sX-LDA gives Gd3ScS (Pm-3m) a calculated band gap of 0.0 eV.
GLLB-SC gives trigonal Hf₂N₂S (No. 164) a calculated lowest direct bandgap of 3.075 eV.
PBEsol predicts that monoclinic La₃S₂SeTe₃Tl₃ (No. 8) has a ⟨ε_∞⟩ of 8.891 and a directionally averaged long-wavelength refractive index of 2.982.
LDA gives calcium carbide-II (No. 15) a volume per atom of 15 Å3/atom. Experimentally, CaC2 (P-1) has a volume of 16.32 Å³/atom (diffraction).
optB88-vdW predicts that AgAl2O3Br (Cm) has a heat of formation of -2.2 eV per atom.
rev-vdW-DF2 predicts that tetragonal Cu₂SrTe₂ (No. 139) (+2.4% uniaxial strain along [100], other dimensions held) (remark: without LO-TO splitting) has a highest phonon wavenumber at q = 0 (without LO–TO splitting) of 134 1/cm.
HSE06 predicts that cubic AgF₆Fr₂Ga (No. 225) (-0.75% biaxial strain in the (111) plane) has a volume per atom of 18 Å3/atom.
PET-OMat-S (machine-learned potential) gives rhombohedral cadmium metastannate (No. 167) a G_H of 59.84 GPa, an isotropic Young's modulus in the Voigt–Reuss–Hill (VRH) scheme of 158.7 GPa, a total energy with respect to the R3̄ structure of 44.29 meV atom⁻¹, an isotropic Poisson ratio (VRH) of 0.326, a polycrystalline longitudinal sound velocity of 5.677 km/s and a v_t (polycrystal) of 2.884 km/s. When CdSnO3 (perovskite structure, Pnma) is measured, the longitudinal speed of sound is 6.33 km/s (polycrystal) and the transverse speed of sound is 3.38 km/s (polycrystal).
PBEsol predicts that tetragonal ordered Cs₀.₅K₀.₅LiTe (No. 99) has an elastic modulus C13 of 11.59 GPa, an elastic modulus C33 of 19.29 GPa, an elastic modulus C44 of 6.73 GPa, an isotropic Poisson ratio (VRH) of 0.263, a polycrystalline longitudinal sound velocity of 2.763 km/s and a v_t (polycrystal) of 1.567 km/s.
r2SCAN predicts that orthorhombic ordered SnMgS₁.₅Se₀.₅ (No. 25) (remark: without LO-TO splitting) has a highest phonon wavenumber at q = 0 (without LO–TO splitting) of 338 1/cm.
TASK predicts that rhombohedral ordered Mg₀.₅Cd₀.₅CuO₂ (No. 160) has a calculated band gap of 0.0 eV.
PBEsol gives cubic HfO₈Sr₆ (No. 225) a static dielectric constant κ of 15.
r2SCAN+D3(BJ) gives Ca2Ti2SnSiO10 (C2) (+2.25% biaxial strain in the (010) plane) an energy relative to the unstrained structure of 7.596 meV atom⁻¹ and an average in-plane stress (tensile positive) of 4.264 GPa.
rVV10 gives HfV2S4Se2 (P-3m1) an incompressibility of 40 GPa.
PBEsol predicts that rhombohedral AgBiK₂Rb₃Sb (No. 160) has a heat of formation of -0.4 eV per atom.
PBEsol+U gives rhombohedral LaO₂Y (No. 166) a volume per atom of 20 Å3/atom.